Compound & Space group & Theory & Volume [Å³/atom] & measured \\
\hline
antiperovskite Li3OBr & Pm-3m & r2SCAN+rVV10 & 12.2 & volume = 13.35 Å³/atom (diffraction) \\
Ag2ZnSnTe4 & I-4 & HSE06+D3 & 30.6 & - \\
trigonal Na₃Ba₉Pd₂ & P3̄m1, no. 164 & r2SCAN meta-GGA & 54.0 & - \\
orthorhombic CIF₃ & Cmce, no. 64 & r2SCAN+rVV10 & 19.6 & - \\
monoclinic KLaCr₂O₈ & P2₁/c, no. 14 & HSE06 hybrid DFT & 15.3 & volume = 15.01 Å³/atom (diffraction) \\
hexagonal Sc₇ZrB₁₆ & P6/mmm, no. 191 & r2SCAN meta-GGA & 10.1 & - \\
orthorhombic HgGaSbTe & Pmn2₁, no. 31 & r2SCAN+rVV10 & 31.3 & - \\
rhombohedral Ba₃Lu₄O₉ & R3, no. 146 & r2SCAN meta-GGA & 16.1 & volume = 16.24 Å³/atom (diffraction) \\